First-principles data

| crystal | symmetry | method | atomic volume [Å3/atom] | experiment |
|---|---|---|---|---|
| Mn2TiO4 | Pnma | r²SCAN+U | 12.4 | Mn2TiO4 (Fd-3m): volume 11.67 Å³/atom (diffraction) |
| Hg<sub>2</sub>CdTe<sub>3</sub> | Imm2, #44 | r²SCAN+rVV10 | 34.7 | - |
| Mo<sub>2</sub>CoB<sub>2</sub> | Immm, #71 | r2SCAN | 10.1 | - |
| Y<sub>4</sub>CoCu<sub>3</sub> | Pmm2, #25 | r2SCAN | 21.2 | - |